Calculated properties

| crystal | symmetry | case | measured | functional | result |
|---|---|---|---|---|---|
| MgZnO2 | P-4m2 | (001)-plane biaxial strain: -3%, cell clamped out of plane | - | DFT-LDA | average nearest-neighbor distance ⟨d_NN⟩ 1.909 Å; shortest Zn nearest-neighbour distance 1.921 Å; d_max from Zn to its first coordination shell 1.921 Å |
| InB2Sb3 | Fmm2 | - | - | DFT-LDA | cell volume per atom 20.9 Å³/atom |
| AlBAs2 | R3m | +1.2% uniaxial strain along [1-100] | - | DFT (PBE) | electron band mass 0.11 mₑ |
| SnGeSi2O8 | Imm2 | under uniaxial strain of +1.5% in the [010] direction, other dimensions fixed | - | HSE06@PBE | calculated band gap E_g 4.53 eV |
| CrPd3Co2O6 | C2/m | - | - | DFT (PBEsol) | length of lattice vector a 4.911 Å; lattice parameter b 8.506 Å; length of lattice vector c 6.160 Å; density ρ 7.834 g cm⁻³; average nearest-neighbor distance ⟨d_NN⟩ 1.921 Å; interaxial angle β in the conventional cell 105.4 deg |
| SmLa | R-3m | - | - | DFT (PBE) | heat of formation 0.02 eV atom⁻¹ |
| AlN | - | ε_biax = +3.6% in the (0001) plane | unstrained AlN (P63mc): electronic permittivity 4.6 | r2SCAN meta-GGA | minimum optical phonon frequency ω_min at the Γ point (imaginary modes negative) 260.9 1/cm; average high-frequency dielectric constant 4.300 |
| LiSbF2Br2 | Pmn2_1 | - | - | PBE+D3(BJ) | electron band mass 0.89 mₑ |
| demicheleite-(Br) (BiSBr) | - | (100)-plane biaxial strain: -4.5%, cell clamped out of plane | unstrained BiSBr (SbSI type, Pnma): band gap 1.88 eV | HSE06@PBE | calculated band gap E_g 2.33 eV |
| Fe3SSe2 | P-6m2 | under uniaxial strain of -2.4% in the [1-100] direction, other dimensions fixed | - | DFT (PBE) | average nearest-neighbor distance ⟨d_NN⟩ 2.379 Å; shortest S nearest-neighbour distance 2.343 Å; d_max from S to its first coordination shell 2.483 Å |
| InGaPSb | P3m1 | +2.4% biaxial strain in the (0001) plane | - | DFT-LDA | strain energy per atom 12.69 meV atom⁻¹; half-trace of the in-plane stress tensor (compression negative) 3.093 GPa |
| Cd4SeSTe2 | Pm | ε_biax = +1.2% in the (001) plane | - | PET-OMat-S (machine-learned potential) | cell volume per atom 32.4 Å³/atom |
| cubic KNbO3 | - | - | KNbO3 (orthorhombic perovskite, Amm2): formation enthalpy -1336 kJ/mol (powder, 298 K, oxide melt solution calorimetry with thermochemical cycle) | DFT (PBE) | heat of formation -2.61 eV atom⁻¹ |
| Sn4SSe2Te | Pm | - | - | rev-vdW-DF2 | calculated band gap E_g 0.49 eV |
| InGaAl2Sb4 | P-4m2 | - | - | r2SCAN meta-GGA | C13 38.05 GPa; C33 79.60 GPa; C44 37.67 GPa; isotropic Poisson ratio (VRH) 0.259; Vickers hardness (empirical model) 4.518 GPa; polycrystalline longitudinal sound velocity 4.325 km/s |
| CdZnIn4O8 | F-43m | - | - | SevenNet-0 (machine-learned potential) | Hill-averaged shear modulus G_H 42.44 GPa; isotropic Young's modulus in the Voigt–Reuss–Hill (VRH) scheme 114.9 GPa; C11 171.1 GPa; C12 110.2 GPa; C44 53.01 GPa |